First-principles data

Task: estimate the r2SCAN meta-GGA result for Nb₁₅CoB₁₆ (#35).
Answer: mean atomic volume 11.3 Å³/atom

Task: estimate the r²SCAN+rVV10 result for SrAu₂O₄ (#88).
Answer: mean atomic volume 13.8 Å³/atom
In experiments on it, the volume is 13.88 Å³/atom (diffraction).

Q: What does r²SCAN+rVV10 give for Au₂Bi₃ (#194)?
A: The mean atomic volume is 27.0 Å³/atom.

Task: estimate the r2SCAN meta-GGA result for CuTaS3 (Pnma).
Answer: mean atomic volume 19.9 Å³/atom
Experiment gives it a volume of 19.80 Å³/atom (diffraction).

Task: estimate the r2SCAN meta-GGA result for Ga₄Al₂O₉ (#12).
Answer: mean atomic volume 10.1 Å³/atom

Task: estimate the r2SCAN meta-GGA result for NaGdGa₄ (#187).
Answer: mean atomic volume 19.9 Å³/atom

Task: estimate the r²SCAN+rVV10 result for FeNbTe2 (P21/c) (no spin).
Answer: mean atomic volume 22.5 Å³/atom
As measured, FeNbTe2 (P21/c) has a volume of 22.91 Å³/atom (293 K, diffraction).

Task: estimate the HSE06 hybrid DFT result for Ca2PbO4 (Pbam).
Answer: mean atomic volume 13.8 Å³/atom
Measurements on Ca2PbO4 (Pbam) find a volume of 13.73 Å³/atom (diffraction).

Q: What does r2SCAN meta-GGA give for Y13Co2 (P-1)?
A: The mean atomic volume is 30.6 Å³/atom.

Task: estimate the r2SCAN meta-GGA result for TiAl₄C₄ (#164).
Answer: mean atomic volume 11.1 Å³/atom

Task: estimate the r2SCAN meta-GGA result for Heusler AgAuZn₂.
Answer: mean atomic volume 15.5 Å³/atom
When it is measured, the volume is 15.60 Å³/atom (diffraction).

Q: What does r2SCAN meta-GGA give for CaLaPt (P4/mmm)?
A: The mean atomic volume is 33.3 Å³/atom.

Q: What does HSEsol give for CsRb₇Na₁₆Sb₈Se₃₂ (#121)?
A: The mean atomic volume is 31.6 Å³/atom.

Q: What does r2SCAN meta-GGA give for Ba7Sb3O2 (I4/mmm)?
A: The mean atomic volume is 34.7 Å³/atom.

Task: estimate the r2SCAN meta-GGA result for LiNi2Se2 (P-3m1).
Answer: mean atomic volume 16.2 Å³/atom

Task: estimate the r2SCAN meta-GGA result for Zr₂SbN₂ (#194).
Answer: mean atomic volume 16.9 Å³/atom